Q: What does HSE06+D3(BJ) give for Bi2S2Te [C2/m]?
A: The average volume per atom is 27 A^3/atom.

Q: What does AM05 give for Pb2CaSnTe4 [P2/m]?
A: The average volume per atom is 33 A^3/atom.

Task: estimate the PBEsol result for Mg2AsI [R3m, rhombohedral].
Answer: average volume per atom 26 A^3/atom

Task: estimate the r²SCAN result for AlHf4N4 [I4/m] (at 4 GPa).
Answer: average volume per atom 12 A^3/atom

Task: estimate the MACE-MPA-0 (machine-learned potential) result for Mg2AgCa3 [P4/mmm, tetragonal].
Answer: average volume per atom 29 A^3/atom

Q: What does r²SCAN give for W3Ti3Si4 [Amm2, orthorhombic]?
A: The average volume per atom is 15 A^3/atom.

Q: What does r2SCAN+D3(BJ)-ATM give for InPd3Mg2 [R-3m, rhombohedral]?
A: The average volume per atom is 18 A^3/atom.

Task: estimate the PBEsol result for MoWSi2 [P4mm, tetragonal].
Answer: average volume per atom 14 A^3/atom

Task: estimate the optB88-vdW result for NaO3 [P21, monoclinic] (at 20 GPa) (remark: doubtful: the cell's symmetry or starting geometry may have kept it from a lower structure).
Answer: average volume per atom 9 A^3/atom
When NaO3 (Imm2) at ambient pressure is measured, the volume is 13.33 Å³/atom (diffraction).

Task: estimate the HSE06+D3(BJ) result for 1T-TaSe2 [P-3m1, trigonal] (+1% uniaxial strain along [1-100]).
Answer: average volume per atom 20 A^3/atom
Measurements on unstrained TaSe2 (P63/mmc) find a volume of 21.58 Å³/atom (diffraction).

Task: estimate the HSE06 result for SrNi2Si2 [I4/mmm] (-1.2% biaxial strain in the (001) plane).
Answer: average volume per atom 17 A^3/atom

Q: What does LDA give for Sn9Si [R3m, rhombohedral] (+1% biaxial strain in the (0001) plane)?
A: The average volume per atom is 33 A^3/atom.